Computed values

compound & space group & system & functional & result & experiment \\
\hline
YFeO3 & R3c & - & r²SCAN & volume 12 Å³/atom & YFeO3 (Pnma): volume 11.19 Å³/atom (diffraction) \\
(010)-oriented orthorhombic ordered Mg$_{0.75}$Hg$_{0.25}$O surface & Pmn2$_1$ & - & r²SCAN & surface energy 1.0 J/m2 & - \\
tetragonal Co$_2$NiGa$_2$ & I4/mmm & - & r²SCAN+rVV10 & largest atomic moment 1.66 μB; magnetisation 0.63 T; size of the spin polarisation at Fermi level 53 %; lead of parallel spins over the best other order 17 meV per magnetic atom & - \\
Sc3InSe6 & P2 & - & r²SCAN+rVV10 & formation energy -1.6 eV/atom & - \\
(100)-oriented orthorhombic K$_2$CuBi surface & Cmcm & - & r²SCAN+rVV10 & surface energy 0.3 J/m2 & - \\
BaHfWO6 & P-1 & - & r²SCAN & density 7.18 g/cm³; energy above competing phases 173 meV/atom; cohesive energy 6.72 eV/atom & - \\
rhombohedral MnCu$_3$Al$_4$ & R$\bar{3}$m & double counting: fixed, bands: pbesol, kelvin: 600 & PBEsol+DMFT at 600 K with a fixed double counting & magnetic ions' share of the states at the poorer edge of the gap by DMFT, taken as 0 if there is no gap or a wide band sets it 0.00 %; mean lasting moment of the Mn atoms by DMFT 3.57 μB & - \\
B2 ScCu & Pm-3m & - & r²SCAN & density 5.32 g/cm³; energy above competing phases -36 meV/atom; cohesive energy 4.23 eV/atom; states at Fermi level 0.62 per eV per atom & - \\
rhombohedral CoFe$_2$ScIn$_2$AlO$_{10}$ & R3m & - & r²SCAN+U & formation energy -2.3 eV/atom & - \\
orthorhombic Ti$_6$MnGe & Pmma & - & r²SCAN & largest atomic moment 3.54 μB; magnetisation 0.00 T; size of the spin polarisation at Fermi level 0.00 % & - \\
MnNbO4 & I41md & - & r²SCAN+U & energy above competing phases 33 meV/atom & - \\
orthorhombic MgRu$_2$O$_6$ & Pbcn & - & r²SCAN+rVV10 & density 5.63 g/cm³; energy above competing phases 38 meV/atom; cohesive energy 5.12 eV/atom & - \\